Computed values

MgO5Te2 (001) (#60) | HSE06, as a correction to r2SCAN | ionisation energy by HSE06 5.07 eV | electron affinity by HSE06 1.70 eV
AlGa2N3 (#44) | r2SCAN | density 5.21 g/cm³ | energy above competing phases 12 meV/atom | cohesive energy 4.89 eV/atom
As3SrTh2 (#71) | r2SCAN+rVV10 | calculated band gap 0.00 eV
Al3Cr4Mg4PtS16 (#10) | HSE06 | largest atomic moment 2.83 μB | magnetisation 0.00 T | lead of parallel spins over the best other order -15 meV per magnetic atom
Ba3Nb2O9Sr (#194) | r2SCAN | volume 16.6 Å³ per atom; vs observed: volume = 16.33 Å³/atom (diffraction)
Cs2O2Pb (#2), Li on the Pb site | r2SCAN+rVV10, against HSE06's band edges | defect's acceptor level, above the valence-band top 1.30 eV | defect's deepest level, from the nearer band edge 1.30 eV
Cu3O6Pb (#65) | r2SCAN | largest atomic moment 0.81 μB | magnetisation 0.00 T | size of the spin polarisation at Fermi level 0.00 % | lead of parallel spins over the best other order -28 meV per magnetic atom
Ag6InSr2 (#164) | PBEsol | shear modulus 13 GPa | Young's modulus 37 GPa